According to LDA, MoWIr2O8 [P-1] has a theoretical band gap of 0.00 eV. At the PBEsol+D3 level, CsNaSe [F-43m] shows a theoretical band gap of 1.62 eV. At the HSE06 level, the (101) surface of bct C [I4/mmm] (4.3 Å film, hydrogen-capped) shows a theoretical band gap of 3.48 eV. As measured, bulk C (diamond, Fd-3m) has a band gap of 5.5 eV (bulk). At the PBE level, As<sub>6</sub>BiSb<sub>5</sub> [Cm] shows a theoretical band gap of 0.00 eV. According to PBE, the (100) surface of ZrTiSiGe [P21/m] (9.7 Å film) has a theoretical band gap of 0.00 eV. According to PBE, a (010)-oriented surface of C<sub>4</sub>CaMg [Cm] (7.4-Å-thick slab) has a theoretical band gap of 2.76 eV. At the LDA level, a (010)-oriented surface of BiSbSeTe<sub>2</sub> [Cm] (8.5-Å-thick slab) shows a theoretical band gap of 0.39 eV. According to HSE06@PBE, a (100)-oriented surface of rutile GeO<sub>2</sub> [P4<sub>2</sub>/mnm] (4.4-Å-thick slab) has a theoretical band gap of 4.40 eV. When bulk GeO2 (rutile, P42/mnm) is measured, the band gap is 4.68 eV (10 K, optical absorption). According to PBE+D3(BJ), a (11-20)-oriented surface of ordered In<sub>0.6</sub>Ga<sub>0.4</sub>P<sub>0.4</sub>As<sub>0.6</sub> [R3m] (8.4-Å-thick slab) has a theoretical band gap of 1.22 eV. At the HSEsol level, the (010) surface of marcasite-type FeP2 [Pnnm] (16.9 Å film) (remark: doubtful) shows a theoretical band gap of 1.00 eV. Experiment gives bulk FeP2 (Pnnm) a band gap of 0.37 eV. At the PBE level, a (11-20)-oriented surface of Cl<sub>2</sub>ITl<sub>3</sub> [P-6m2] (9.2-Å-thick slab) shows a theoretical band gap of 2.56 eV. At the HSE06@PBE level, the (110) surface of Ga2PAs [Pmc21] (10.3 Å film) shows a theoretical band gap of 1.89 eV. When bulk Ga2PAs (alloy, F-43m) is measured, the band gap is 2.0 eV (300 K). At the PBE0 level, MoSeTe [P6<sub>3</sub>mc] shows a theoretical band gap of 1.75 eV. According to PBE, Ge3SiC [Cm] has a theoretical band gap of 0.00 eV. According to HSE06@PBE, 4H-CdI2 [P63mc] has a theoretical band gap of 3.05 eV. Experiment gives CdI2 (P63mc) a band gap of 3.2 eV (an indirect gap, at an unstated temperature, by optical absorption, on a single crystal). At the PBE level, the (11-20) surface of InAlSbBi [R3m] (4.6 Å film) shows a theoretical band gap of 1.00 eV.